First-principles data

Compound, Space group, Case, Theory, Remark, Result, measured
GaTaCGe, P3m1, at 1.5 GPa, GGA-PBEsol, doubtful, c-axis length 14.83 Å, -
SnCoGe, Pbca, -, GGA-PBE, -, "calculated lowest unoccupied minus highest occupied band energy on the Brillouin-zone sampling grid (can exceed the band gap, 0 if smaller than 0.1 eV) 0.00 eV", -
Y2PbSnO6, R-3, -, MACE-MPA-0 (machine-learned potential), -, minimum optical phonon frequency ω_min at the Γ point (imaginary modes negative) 64.50 1/cm, -
MgZn3O4, P3m1, -, GW (G0W0@PBE), -, calculated electronic band gap 2.54 eV, "MgZn3O4 (alloy, P63mc): band gap 3.83 eV (film, optical absorption)"
γ-vanadium dihydride, -, -, GGA-PBEsol, -, ν_VRH 0.281; isotropic aggregate V_P 8.124 km s⁻¹; transverse acoustic velocity v_T in polycrystalline form 4.486 km s⁻¹; Debye temperature (elastic) 818.0 K, -
Cd3Cu3S5Se, Cm, -, GGA-PBEsol, -, average DOS within approximately ±0.4 eV of the Fermi level 0.560 states/eV per atom, -
Rb2TaNbS6, Fm-3m, -, PET-MAD-S 1.6+D3(BJ) (machine-learned potential), -, minimum optical phonon frequency ω_min at the Γ point (imaginary modes negative) -88.13 1/cm, -
zinc-blende BP, F-43m, -2% uniaxial strain along [110], PBE+D3, doubtful, volume 11.4 Å³/atom, unstrained BP (F-43m): volume 11.77 Å³/atom (diffraction)